When copper indium oxide [P4mm] is calculated with optB88-vdW, the N(E) within ~0.2 eV of EF is 0.296 states/eV per atom and the Fermi-surface average of vF is 5.602 10⁵ m/s. When Ge2STe [P4/mmm] is calculated with r²SCAN, the ρ_calc is 5.410 g cm⁻³, the avg. NN distance rNN is 2.860 Å, the lattice parameter a is 4.045 Å, the cell length c is 5.721 Å and the mean distance between the germanium site and the 6 closest atoms is 2.860 Å. When Sm4Co4Al3Sn [P6_3mc] is calculated with GGA-PBE, the mean atomic volume is 20 Å³/atom. We ran GGA-PBEsol on CdSbSnBr [Pmmn] (under uniaxial strain of +1.5% in the [010] direction) and found that its mean atomic volume is 27 Å³/atom. When low cristobalite (silica) (under uniaxial strain of -1% in the [001] direction) is calculated with GGA-PBE, the lattice parameter a is 5.088 Å, the cell length c is 7.039 Å, the ρ_calc is 2.190 g cm⁻³, the avg. NN distance rNN is 1.625 Å, the minimum distance from Si to its nearest neighbors is 1.625 Å and the longest Si bond length in the first coordination shell is 1.625 Å. When unstrained SiO2 (cristobalite, tetragonal, P41212) is measured, the density is 2.3 g/cm³. When unstrained SiO2 (α-cristobalite, P41212) is measured, a = 4.971, c = 6.928 Å (296 K). When Bi2AlFeO6 [R3] is calculated with SevenNet-l3i5 (machine-learned potential), the C44 is 50.31 GPa, the Poisson's ratio (Voigt–Reuss–Hill average) is 0.266, the aggregate compressional wave velocity VP is 4.671 km/s, the shear sound speed (polycrystalline) is 2.639 km/s and the Debye temperature from elastic wave velocities is 380.5 K. We ran rev-vdW-DF2 on Cr2OSeI2 [Pmm2] and found that its mean atomic volume is 24 Å³/atom. When InAl3Sb4 [Amm2] (+2% uniaxial strain along [001]) is calculated with GGA-PBE, the longest Sb bond length in the first coordination shell is 2.837 Å and the mean transverse normal strain is -0.624 %. When ZrMoN2 [P-6m2] is calculated with PET-OMAD-S (machine-learned potential) (remark: without LO-TO splitting), the highest Γ-point phonon frequency is 575 1/cm. We ran SevenNet-0 (machine-learned potential) on Hf2CoNi3Si4 [C222] and found that its lowest optical-branch frequency at the BZ center (negative for an imaginary mode) is 35.11 1/cm. We ran PW91 on CuPt-ordered GaAlAs2 (+2% isotropic strain within the (0001) plane) and found that its strain energy per atom is 8.510 meV per atom and its average in-plane stress (tensile positive) is 2.788 GPa. We ran WC on a 2D sheet of zirconium disulfide (+1.5% uniaxial strain along the shortest lattice vector) (remark: without LO-TO splitting) and found that its highest Γ-point phonon frequency is 340 1/cm. We ran LDA on tantalum pentoxide [Cmmm] (-0.8% isotropic strain within the (001) plane) (remark: doubtful) and found that its electron effective mass m* is 0.38 m_e. When SrMnO3 [C2221] is calculated with GGA-PBEsol (remark: not the ground state), the mean atomic volume is 12 Å³/atom. As measured, SrMnO3 (P63/mmc) has a volume of 11.64 Å³/atom (diffraction). When Mg2Cd4S3Se3 [P3m1] (pressurized to 6 GPa) is calculated with r²SCAN, the volumetric strain is -8.504 %. When CdHgO2 [P4/mmm] is calculated with LDA, the mean atomic volume is 13 Å³/atom. In the lab, CdHgO2 (C2/m) shows a volume of 15.04 Å³/atom (diffraction).